## Zr₂Au [I4/mmm]
MACE-MPA-0 (machine-learned potential) results
volume per atom: 21.1 Å^3/atom
expt.: volume 20.52 Å³/atom (diffraction)

## SnSi₂ [I4̄m2]
GGA-PBEsol results
Hill-averaged shear modulus GH: 43.21 GPa
Young's modulus E in the Hill approximation: 107.6 GPa
elastic modulus C11: 134.3 GPa
elastic modulus C12: 28.18 GPa
elastic modulus C13: 49.06 GPa

## TiHfGe₂Si₂ [F222]
LDA results
N(E) within ~0.2 eV of EF: 0.342 states/eV per atom

## Al₂Ga₂N₂AsP [P2]
GGA-PBE results
remark: doubtful
N(E) within ~0.2 eV of EF: 0.099 states/eV per atom